Simulation summary

Mn2Ni3Ir3 in Pmmm by DFT-r2SCAN -> atomic volume 12.6 Å³/atom
B₂CoFe₂ in P4/mbm by DFT-r2SCAN -> atomic volume 8.7 Å³/atom
C₁₄H₁₅ClCuN₂O₇ in P-1 by r2SCAN+rVV10 -> atomic volume 9.3 Å³/atom
BFe₄La in P6/mmm by DFT-r2SCAN -> atomic volume 14.0 Å³/atom
Ce6Ru2Hg in C2/m by DFT-r2SCAN -> atomic volume 24.8 Å³/atom
Ga₂Sr in Imma by DFT-r2SCAN -> atomic volume 23.4 Å³/atom
C14H10ClP in P21 by r2SCAN+rVV10 -> atomic volume 10.4 Å³/atom
ordered RbI₀.₅Cl₀.₅ in R-3m by r2SCAN+rVV10 -> atomic volume 41.3 Å³/atom
Rh₃SnTe₅ in P2/m by DFT-r2SCAN -> atomic volume 23.6 Å³/atom
N₂PUZr in P3m1 by DFT-r2SCAN -> atomic volume 15.5 Å³/atom
KO₆PuSr₂ in P2₁/c by r2SCAN+U -> atomic volume 16.3 Å³/atom
Br₂Cl₅Mn₂Tl₃ in I4/mmm by r2SCAN+U+rVV10 -> atomic volume 27.2 Å³/atom
AlN₂Ti₄Zn in P-6m2 by DFT-r2SCAN -> atomic volume 13.0 Å³/atom
Fr₂Li₂P₂S₆ in C2/m by r2SCAN+rVV10 -> atomic volume 27.8 Å³/atom
BaGeSe3 in C2/m by r2SCAN+rVV10 -> atomic volume 29.2 Å³/atom
ScIr6Ga5 in Cmmm by DFT-r2SCAN -> atomic volume 14.2 Å³/atom
Al₂LiPt in Fm-3m by DFT-r2SCAN -> atomic volume 13.8 Å³/atom [measured: volume = 13.44 Å³/atom (diffraction)]
Cl₃Gd in P6₃/m by DFT-r2SCAN -> atomic volume 24.6 Å³/atom [measured: volume = 24.09 Å³/atom (diffraction)]
ordered Hf₀.₅Zr₀.₅FeIrAl in P-4m2 by DFT-r2SCAN -> atomic volume 14.6 Å³/atom
Zr3Bi in I-4 by DFT-r2SCAN -> atomic volume 24.1 Å³/atom
SrFeGe in P4/nmm by r2SCAN+rVV10 -> atomic volume 22.4 Å³/atom
CoTa₈ in I4/mmm by DFT-r2SCAN -> atomic volume 17.2 Å³/atom
Y6Ge2SbSe3 in C2/m by r2SCAN+rVV10 -> atomic volume 25.5 Å³/atom
As₄Cu₃La₂Ni in P-4m2 by DFT-r2SCAN -> atomic volume 18.0 Å³/atom
La4SiSe2S in P2/m by r2SCAN+rVV10 -> atomic volume 28.1 Å³/atom
Al₈Cr₄Lu in I4/mmm by DFT-r2SCAN -> atomic volume 16.0 Å³/atom
Al₅Co₄Mn in P4/mmm by DFT-r2SCAN -> atomic volume 11.8 Å³/atom
K4Ac3US8 in R-3m by r2SCAN+rVV10 -> atomic volume 29.8 Å³/atom
C₁₁H₈IN₃O in P-1 by r2SCAN+rVV10 -> atomic volume 10.7 Å³/atom [measured: volume = 11.51 Å³/atom (298 K, diffraction)]
GeLaTi in I4/mmm by DFT-r2SCAN -> atomic volume 24.0 Å³/atom
Nb₂TaW in F-43m by DFT-r2SCAN -> atomic volume 17.4 Å³/atom
AlCa₈Ga₂ in Immm by DFT-r2SCAN -> atomic volume 30.5 Å³/atom